Simulation summary

rhombohedral cesium germanium chloride (R3m, No. 160), based on the r²SCAN-rVV10 crystal structure by G0W0@r2SCAN -> calculated bandgap energy 3.44 eV
Re₂C (rhenium carbide) (P6₃/mmc, No. 194) by DFT-LDA -> length of lattice vector a 2.820 Å, unit-cell edge length c 9.779 Å; vs lab value: a = 2.842, c = 9.858 Å (powder XRD)
cobalt gallate (CoGa₂O₄) (Imma, No. 74) by LAK -> formation enthalpy -1.91 eV atom⁻¹
KZn₄B₃O₉ (P2/c, No. 13) by hybrid DFT (HSE06) -> formation enthalpy -2.06 eV atom⁻¹
zinc-blende indium phosphide (F4̄3m, No. 216) by BEEF-vdW, with its ensemble's spread -> formation enthalpy -0.23 eV atom⁻¹; vs lab value: formation enthalpy -75 kJ/mol (298 K, thermochemical tables)
gamma-TiAl (P4/mmm) by DFT (PBEsol) -> mean atomic volume 15.8 Å³/atom
Ag₂KSbS₃ (P1̄, No. 2) by HSE06+D3 -> length of lattice vector a 6.664 Å, b-axis lattice constant 9.188 Å, unit-cell edge length c 10.702 Å, angle between the b and c axes 90.23 deg, lattice parameter β 93.16 deg, interaxial angle gamma 90.93 deg
ZnCr₂Se₄ (zinc chromium selenide) (Fd3̄m, No. 227) by DFT (r2SCAN) -> cohesive energy 3.52 eV atom⁻¹
δ-aluminum oxyhydroxide (Pmn2₁, No. 31) by vdW-DF-cx -> calculated smallest direct band-gap energy E_g,dir 6.02 eV
Zn₂Te₃O₈ (C2/c, No. 15) by PBE0 -> calculated smallest direct band-gap energy E_g,dir 5.57 eV
tantalum(V) nitride (Ta₃N₅) (Cmcm, No. 63) by r2SCAN+rVV10 -> formation enthalpy -1.32 eV atom⁻¹; vs lab value: formation enthalpy -849.8 kJ/mol (powder, high-temperature oxide melt drop solution calorimetry)
europium(III) tungstate (Eu₂W₃O₁₂) (C2/c, No. 15), r2SCAN-optimized structure by r2SCAN with independent particles and HSE06's gap -> ε_inf 3.90
Pt₂B (platinum boride) (P6₃/mmc, No. 194) by r2SCAN+D4 -> magnetization M 0.00 μB per atom
K4Nb2S11 (Pca21) by rev-vdW-DF2 -> formation enthalpy -0.98 eV atom⁻¹
FeB-type thorium monosilicide by DFT (r2SCAN) -> formation enthalpy -0.72 eV atom⁻¹; vs lab value: formation enthalpy -30.6 kcal/mol, or -0.663 eV/atom (298 K)
Fe₂BP₃O₁₂ (P6₃/m, No. 176) by HSE06+D3 -> μ_spin(Fe) 4.04 μB
pyrochlore Ta₂Sn₂O₇ by LAK -> formation enthalpy -2.44 eV atom⁻¹
SmAlO3 (Pnma) by DFT (r2SCAN) -> elastic stiffness c33 410 GPa, elastic stiffness c44 152 GPa, elastic stiffness c66 150 GPa
cubic barium stannate (Pm3̄m, No. 221) by r2SCANh -> formation enthalpy -2.46 eV atom⁻¹
monticellite (CaMgSiO4) (Pnma) by revPBE -> bulk modulus 92 GPa; vs lab value: bulk modulus 113 GPa (monticellite, single crystal, pressure derivative assumed 4, static compression XRD)
intermetallic LuAg₂ (I4/mmm, No. 139) by BEEF-vdW -> mean atomic volume 21.3 Å³/atom
cubic Laves phase Co₂Sc by HSEsol -> mean atomic volume 14.2 Å³/atom; vs lab value: volume 13.63 Å³/atom (diffraction)
rock-salt sodium hydride by DFT (r2SCAN) -> formation enthalpy -0.28 eV atom⁻¹; vs lab value: formation enthalpy -13.6 kcal/mol (298 K)
cesium antimony iodide (Cs₃Sb₂I₉) (P3̄m1, No. 164), based on the r²SCAN-rVV10 crystal structure by CAM-B3LYP -> calculated smallest direct band-gap energy E_g,dir 4.08 eV
greenockite (cadmium sulfide), based on the r²SCAN-rVV10 crystal structure by r2SCAN+rVV10 with independent particles and HSE06's gap, at 589 nm -> refractive index n 2.47, optical anisotropy Δn 0.00350; vs lab value: refractive index 2.32, size of the birefringence 0.03 (single crystal)
KDP-type ammonium dihydrogen arsenate by r2SCAN+D3 -> formation enthalpy -0.95 eV atom⁻¹; vs lab value: formation enthalpy -1059.8 kJ/mol, or -0.91534 eV/atom (single crystal, 298.15 K)
Tl₃TaS₄ (thallium tantalum sulfide) (I4̄3m, No. 217), based on the r²SCAN-rVV10 crystal structure by CAM-B3LYP -> calculated bandgap energy 5.81 eV; vs lab value: band gap 2.7 eV (optical absorption edge)
cubic boron antimonide by hybrid DFT (HSE06) -> calculated bandgap energy 1.22 eV
rock-salt rubidium chloride by MS2 -> elastic stiffness c33 38.8 GPa, elastic stiffness c44 5.2 GPa, elastic stiffness c66 5.2 GPa; vs lab value: C44 4.7 GPa (295 K)
palladium(II) selenide (PdSe) (P4₂/mbc, No. 135), r2SCAN-optimized structure by r2SCANh -> calculated smallest direct band-gap energy E_g,dir 0.93 eV
YNiGe3 (Cmmm) by r2SCANh -> formation enthalpy -0.62 eV atom⁻¹
cubic spinel cadmium indate by vdW-DF3-opt2 -> mean atomic volume 14.1 Å³/atom; vs lab value: volume 13.75 Å³/atom (diffraction)